Computed values

As measured, Cs2NaFeCl6 (Fm-3m) has a band gap of 2.48 eV (cubic ordered double perovskite, single crystal, 90 K, optical absorption). Within HISS, cubic cesium sodium iron chloride is found to have a calculated bandgap energy of 3.9 eV.

Ti4C3Bi (space group R-3m) was studied in HSE12, where its calculated bandgap energy equals 0.0 eV.

AgAu2Sn (space group Cmc2_1) was studied in HSE12s (remark: doubtful: it relaxed to a cell whose proportions differ from the given one's by over 8%), where its calculated bandgap energy equals 0.0 eV.

Bi4S2TeSeCl4 (space group Cm) was studied in rev-vdW-DF2, where its calculated bandgap energy equals 1.1 eV.